DFT results

Task: estimate the GFN1-xTB (tight binding) result for 2H-germanium ((112̄0) biaxial strain, ε = +2.4%).
Answer: V/N 25.1 Å3/atom
Experimentally, unstrained Ge (Fd-3m) has a volume of 22.63 Å³/atom (diffraction).

Task: estimate the HSE06 result for LaRu intermetallic (space group P6₃/mmc).
Answer: heat of formation -0.30 eV/atom

Task: estimate the GFN1-xTB (tight binding) result for PbSi₇ (lead silicide) (space group Cm).
Answer: softest optical mode frequency at q = 0 (negative if unstable) 36.58 cm^-1

Task: estimate the r2SCAN+D3(BJ) result for ordered Sr₂OI₁.₅Br₀.₅ (space group Cm) (remark: doubtful: it includes the strain energy of another functional's geometry).
Answer: ΔE_mix vs. Ibam Sr₂OI₂ and Ibam Sr₂OBr₂ 7.639 meV per atom